Computed values

With r2SCAN, we obtain for a Cl-on-S substitution (3-fold site) in Chevrel-phase Mo3S4 (1 in 16) a calculated widest gap near the Fermi level of 0.624 eV and a calculated gap between filled and empty levels of 0.000 eV. Measurements on undoped Mo3S4 (Mo6PbS8 type, R-3) find a band gap of 0 eV (a metal, no gap).
Calculations on a Sr-on-Ca substitution in cubic CaSiO3 perovskite (7.14% Sr) with r2SCAN yield a calculated widest gap near the Fermi level of 4.802 eV and a calculated gap between filled and empty levels of 4.802 eV.
Calculations on a Zn-on-Tl substitution in thallium tantalum fluoride TlTaF6 (R-3, rhombohedral) (1 in 4) with RS-DDH (remark: doubtful) yield a calculated widest gap near the Fermi level of 4.197 eV.
With r²SCAN+rVV10, we obtain for the copper oxide Cu2O (Pn-3m, cubic) a calculated widest gap near the Fermi level of 0.758 eV and a calculated gap between filled and empty levels of 0.758 eV. Experimentally, Cu2O (Pn-3m) has a band gap of 2.17 eV (0 K).
Calculations on stannite Cu2HgSnS4 with r²SCAN0 yield a calculated widest gap near the Fermi level of 1.481 eV and a calculated gap between filled and empty levels of 1.481 eV. When it is measured, the band gap is 0.9 eV (powder, diffuse reflectance).
Calculations on a Zn-on-In substitution in InAl5P2Sb4 (P1, triclinic) (1 in 4) with r²SCAN+D3(BJ)-ATM yield a calculated widest gap near the Fermi level of 0.714 eV and a calculated gap between filled and empty levels of 0.000 eV.
With OFR2, we obtain for a Br-on-Te substitution (next to 2 Hg and 2 Zn) in ordered Hg0.25Zn0.75Te (Pmm2, orthorhombic) (1 in 16) a calculated widest gap near the Fermi level of 0.750 eV and a calculated gap between filled and empty levels of 0.000 eV.
Calculations on a neutral Se vacancy (site 3 of 3) in Pb4SSe3 (P21/m) (32-atom cell) with HSE06 yield a calculated widest gap near the Fermi level of 0.452 eV and a calculated gap between filled and empty levels of 0.452 eV.